Ni₂GaSnAl (P2/c), 2 + 2 superlattice by r2SCAN => volume 15.0 Å³/atom
TiS (P6₃/mmc) by PBEsol => volume 14.3 Å³/atom; vs observed: volume 15.18 Å³/atom (diffraction)
AuIn₂Sn₂Sb (P2/c), 2 + 2 superlattice by PBEsol => volume 27.1 Å³/atom
Ni₃Pd₃Sn₂ (Pmm2), 1 + 1 superlattice by PBEsol => volume 14.2 Å³/atom
Cd3MgSe2S2 (R3m), 2 + 2 superlattice by HSE06 => volume 26.5 Å³/atom
FePtCo₂Mn₄Pd₄ (P1), 2 + 2 superlattice by MACE-MPA-0 (machine-learned potential) (remark: not the ground state) => volume 14.2 Å³/atom
CdSc2O (R-3m) by HISS => volume 16.6 Å³/atom
Ni₂Sn₂Al (P3̄m1) by HSE12s => volume 16.3 Å³/atom
AgInTe2 (Pmn21) by optB88-vdW => volume 36.1 Å³/atom; vs observed: AgInTe2 (I-42d): volume 33.02 Å³/atom (diffraction)
ScCoB₂ (Amm2) by r2SCAN (remark: doubtful: it relaxed to a cell whose proportions differ from the given one's by over 8%) => volume 11.7 Å³/atom
Fe2CoAl4 (I4/mmm) by PET-OMat-S (machine-learned potential) => volume 13.1 Å³/atom
AlB2-type MgB₂ (P6/mmm) by PBEsol => volume 9.5 Å³/atom; vs observed: volume 9.68 Å³/atom (diffraction)
TaW₃ (Immm) by PBEsol => volume 16.1 Å³/atom
Sr₂MnZnO₂S₂ (P3m1) by TM => volume 19.4 Å³/atom
IrGe (P6₃/mmc) by PBEsol => volume 16.0 Å³/atom; vs observed: IrGe (Pnma): volume 15.37 Å³/atom (diffraction)
ordered Hf₀.₂₅Zr₀.₂₅Ti₀.₅Ge₂ (Pmm2), 2 + 2 superlattice by r2SCAN => volume 17.0 Å³/atom